Simulation summary

PBEsol predicts that GeSiO$_4$ (Cmmm, no. 65) has a calculated smallest direct gap of 3.040 eV.

PBEsol predicts that h-BN (P63/mmc) (+3.38% shear strain between [11-20] and [1-100]) has a calculated smallest direct gap of 3.452 eV. In experiments on BN (hexagonal (layered), P63/mmc), the smallest direct gap is 6.42 eV (film, 300 K, photocurrent excitation spectroscopy).

GW (G0W0@PBE) gives cubic barium zirconate a calculated smallest direct gap of 4.855 eV. In experiments on BaZrO3 (Pm-3m), the smallest direct gap is 4.89 eV (cubic perovskite, UV-visible transmittance).

PBEsol gives HfTi$_3$S$_8$ (P$\bar{4}$m2, no. 115) (remark: doubtful: the gap is so narrow that the bands may be crossed or inverted) a calculated smallest direct gap of 0.059 eV.